Calculated properties

When a neutral Pt monovacancy (V_Pt) (next to 4 Mg, 4 Pt and 4 Zr) in tetragonal Mg2Pt3Zr (space group P4/mmm) (supercell of 24 atoms) is calculated with DFT (PBEsol), the density of states within about 0.4 eV of the Fermi level is 0.519 states/eV per atom.
When a neutral Cs vacancy in Cs2KMoF6 (space group Fm-3m) (30-atom cell, from the pure elements) is calculated with N12 (remark: doubtful: it includes the strain energy of another functional's geometry), the defect formation energy is 1.82 eV.
We ran TASK on a neutral S monovacancy (V_S) (site 1 of 2) in monoclinic Ge4SSe3 (space group Pm) (supercell of 32 atoms) and found that its theoretical widest gap near the Fermi level is 0.829 eV and its theoretical gap between filled and empty levels is 0.829 eV. Experimentally, GeS0.25Se0.75 (alloy, Pnma) has a band gap of 1.27 eV (nanostructure, diffuse reflectance).
We ran MACE-MPA-0 (machine-learned potential) on a Te-on-As substitution (Te_As) in tetragonal As4In2SnZn (space group I-42m) (substituted fraction x = 1/16) and found that its substitution energy is 0.11 eV.
When the (110) surface plane of tetragonal Al4Cu (space group I4/mmm) (film 8.0 angstroms in thickness) is calculated with DFT (r2SCAN) (remark: doubtful), the density of states within about 0.2 eV of the Fermi level is 0.324 states/eV per atom.
We ran HSE06+D3(BJ) on a sheet of Hf3Ti2S10 (space group C2/m) (1 layer) and found that its theoretical band gap is 1.37 eV.
When a neutral S interstitial (S_i) in rhombohedral Rh3S8 (space group R-3) (33-site supercell, μ_Rh at the Rh-rich limit) is calculated with r2SCAN+rVV10 (remark: doubtful: it includes the strain energy of another functional's geometry), the defect formation energy is 3.85 eV.
When Sb substituting for Te in ZrNbSe2Te2 (space group P2/m) (1 in 8) is calculated with HSE06+D3(BJ) (remark: doubtful: the cells may differ in a second way, such as a distortion that only some of them made, so their differences needn't come from the stated change), the substitution energy is 1.04 eV.
When monoclinic Ni5S8 (space group C2/m) is calculated with DFT (r2SCAN), the density of states within about 0.4 eV of the Fermi level is 0.579 states/eV per atom.
When Ac2MnNiO6 (space group C2/m) is calculated with r2SCAN+rVV10, the largest spin moment on one atom is 2.790 μB.
When the (010) surface plane of orthorhombic Cu5PdY6 (space group Cmmm) (film 7.3 angstroms in thickness) is calculated with hybrid DFT (HSE06) (remark: doubtful: it includes the strain energy of another functional's geometry), the surface energy is 1.18 J/m².
When Se substituting for O (site 2 of 2) in NaZnSO4F (space group C2/c) (1 in 16) is calculated with hybrid DFT (HSE06), the lattice constant a is 7.621 Å, the lattice constant b is 8.679 Å, the lattice constant c is 7.015 Å, the mean distance from the doped site to its nearest neighbour is 2.160 Å and the change in volume per atom is 13.65 %.